Formula, Space group, Case, Functional, Remark, Intrinsic resistivity at 300 K [micro-ohm cm], measured
cubic Ag, Fm-3m, strained +4.5% in shear between [001] and [110], PBEsol, -, 2, "unstrained Ag (cubic, Fm-3m): resistivity 1.59 μΩ cm (293 K)"
CsCl-type ScMg, -, -, PBEsol, -, 27, -
trigonal Pt2Al3, P-3m1, -, PBEsol, -, 6, -
hexagonal ZrB2, P6/mmm, lattice parameters set to TiB2 values, r2SCAN, -, 3, "unstrained ZrB2 (hexagonal, P6/mmm): resistivity 9.2 μΩ cm"
hexagonal SrZn5, P6/mmm, lattice parameters set to LaZn5 values, PBEsol, -, 13, -
hexagonal ScAuGe, P6_3mc, at p = 10 GPa, PBEsol, doubtful, 47, "ScAuGe (P63mc) at ambient pressure: resistivity 60 μΩ cm (polycrystal, 300 K)"
CrB-type MoB, -, -, r2SCAN, -, 13, "resistivity 25 μΩ cm (β, rhombic)"
tetragonal TiMoGe2, P4mm, -, r2SCAN, -, 18, -
orthorhombic SrSi, Cmcm, lattice parameters set to BaSi values, PBEsol, -, 48, -
CsCl-type YZn, -, -, PBEsol, -, 65, "resistivity 30 μΩ cm (β' (ordered beta-brass type), single crystal, 298 K, approximate value)"
fluorite-type PtAl2, Fm-3m, +1.5% biaxial strain in the (110) plane, PBEsol, -, 7, -
fluorite-type CoSi2, -, at p = 10 GPa, PBEsol, -, 8, "CoSi2 (Fm-3m) at ambient pressure: resistivity 15 μΩ cm (single crystal, 298 K, high residual resistivity from defects)"
L12 TiPd3, -, uniaxially strained by +1.6% along [001], PBEsol, -, 12, -
delta-TiN, -, uniaxially strained by +0.8% along [111], r2SCAN, -, 17, "unstrained TiN (NaCl type, Fm-3m): resistivity 22 μΩ cm"
rock-salt ScSe, Fm-3m, -, PBEsol, doubtful, 50, -
EuGe2-type CaSi2, -, -, PBEsol, -, 22, "CaSi2 (6-layer polytype, R-3m): resistivity 63 μΩ cm (single crystal, 295 K)"
hexagonal close-packed Li, -, uniaxially strained by +1.5% along [0001], r2SCAN, -, 9, unstrained Li (Im-3m): resistivity 9.35 μΩ cm (298 K)
tetragonal LuRu2Si2, I4/mmm, -, PBEsol, -, 17, -
γ-TiAl, P4/mmm, -, r2SCAN, -, 17, TiAl (phase not stated): resistivity 48.5 μΩ cm (fused sample)
tetragonal Ti2VCN2, I4/mmm, -, PBEsol, -, 24, -
anti-NiAs-type NbN, -, -, PBEsol, -, 15, NbN (phase not stated): resistivity 58 μΩ cm
CuAl2-type CuIn2, I4/mcm, -, PBEsol, -, 6, -
cubic TaWMoRu, F-43m, -, r2SCAN, -, 46, -
rhombohedral AlTiC2, R-3m, -, r2SCAN, -, 14, -
tetragonal TaRhCo2, P4/mmm, -, PBEsol, -, 11, -
Cu, Fm-3m, at 4 GPa, PBEsol, -, 2, Cu (Fm-3m) at ambient pressure: resistivity 1.72 μΩ cm (OFHC copper)
hcp Y, -, +1% (0001) biaxial strain, r2SCAN, -, 56, "unstrained Y (hcp, P63/mmc): resistivity 59.6 μΩ cm (298 K)"
rock-salt YS, -, -, PBEsol, doubtful, 20, -
rock-salt ScAs, -, "+2% equibiaxial strain in (001), other strain components zero", PBEsol, -, 17, "unstrained ScAs (Fm-3m): resistivity 219 μΩ cm (powder, 300 K, four-lead)"
Ti2AlB, P63/mmc, on the lattice of Ti2AlC, PBEsol, -, 34, -
fluorite-type AuGa2, -, -, PBEsol, -, 10, "resistivity 12.9 μΩ cm (293 K, quoted from Jan and Pearson)"
AlB2-type TaB2, -, "-3.6% uniaxial deformation along [11-20], cell otherwise fixed", PBEsol, -, 8, "unstrained TaB2 (AlB2 type, P6/mmm): resistivity 33 μΩ cm"